Computed values

r2SCAN predicts that Rb$_{2}$Mn$_{2}$C$_{12}$O$_{12}$·2H$_{2}$O (#14) has a volume of 11.4 Å³ per atom.

r2SCAN predicts that the (11-2) face of In$_{5}$Se (#12) has a surface energy of 0.37 J/m².

r2SCAN gives F$_{2}$O$_{2}$Sr$_{2}$ (#12) an electronic permittivity by r2SCAN of 2.54.

r2SCAN+rVV10 gives the (210) face of As$_{3}$Cd$_{2}$PSn$_{2}$ (#5) a surface energy of 0.75 J/m².

r2SCAN gives YThN2 (P4/mmm) a shear modulus of 103 GPa and a Young's modulus of 258 GPa.

r2SCAN+rVV10 gives Ca2CuO3 (Immm) an energy of formation of -2.47 eV per atom.

r2SCAN+rVV10 gives alpha-NaO$_{3}$V a volume of 13.4 Å³ per atom. As measured, NaO3V (Cc) has a volume of 13.74 Å³/atom (diffraction).

r2SCAN predicts that the (114) face of AlCeRu (#62) has a work function of 3.52 eV.

r2SCAN+rVV10 predicts that BiGaSn$_{3}$ (#11) has an energy of formation of 0.15 eV per atom.

r2SCAN+rVV10 predicts that GeSe$_{4}$Sr$_{2}$ (#11) has an energy of formation of -1.50 eV per atom.

r2SCAN gives As$_{3}$Si$_{3}$Ti$_{10}$ (#189) a density of 5.26 g/cm³, an energy above competing phases of 15 meV/atom, a cohesive energy of 5.23 eV/atom and a states at Fermi level of 0.67 per eV per atom.

r2SCAN predicts that Cu2TiTe3 (C2/m) has a volume of 23.7 Å³ per atom. When Cu2TiTe3 (C2/m) is measured, the volume is 23.34 Å³/atom (diffraction).

r2SCAN, against HSE06's band edges predicts that interstitial copper in epsilon-Bi$_{2}$O$_{3}$ (#56) has a defect's donor level, below the conduction-band bottom of 0.51 eV, a defect's acceptor level, above the valence-band top of 2.76 eV and a defect's deepest level, from the nearer band edge of 1.48 eV.

r2SCAN gives CaZnSiO4·H2O (Cc) a binding energy of a hydrogen-like donor of 179.7 meV, an orbital radius of a hydrogen-like donor of 5.7 Å and a static permittivity that screens a point charge of 7.4.

r2SCAN gives Co3FeO8 (Immm) a volume of 8.6 Å³ per atom.

the study of a defect (r2SCAN, against HSE06's band edges, with one trapped carrier's self-interaction removed) predicts that calcium on the scandium site in Al$_{3}$N$_{4}$Sc (#38) has a defect's formation energy in mid-gap, under the growth that favours it of 1.75 eV.

r2SCAN predicts that Bi2Ru2O7 (Fd-3m) has a volume of 12.5 Å³ per atom.

r2SCAN predicts that La4Zn3O9 (Pnma) has an elongation of the equilibrium shape of 1.053, a flatness of the equilibrium shape of 1.06, a share of the equilibrium shape on its main form of face of 28 %, a mean surface energy of the equilibrium shape of 1.05 J/m², a formation energy of a 5 nm particle of -2.743 eV per atom and a sphericity of the equilibrium shape of 0.94.

HSE06 predicts that As$_{8}$Ga$_{31}$NiSb$_{24}$ (#8) has a calculated band gap of 0.00 eV.

HSE06, as a correction to r2SCAN+rVV10 predicts that the (102) surface of InSeS (P21/c) has an ionisation energy by HSE06 of 6.38 eV and an electron affinity by HSE06 of 4.39 eV.

DD-RSH-CAM with spin-orbit coupling predicts that HgTe$_{4}$Zn$_{3}$ (#31) has a calculated band gap of 1.76 eV.

r2SCAN+rVV10 gives the (010) surface of RuSbS (P21/c) a surface energy of 1.37 J/m².

r2SCAN gives interstitial hydrogen in BNdPt$_{2}$ (#180) (remark: 4f moments left out) a binding energy of one added H atom of -0.44 eV, a volume that one added H atom takes up of 3.8 Å³ and a change of the cell's net moment with one H atom added of 0.00 μB.

r2SCAN gives Cu$_{6}$Ge (#148) a shear modulus of 51 GPa and a Young's modulus of 139 GPa.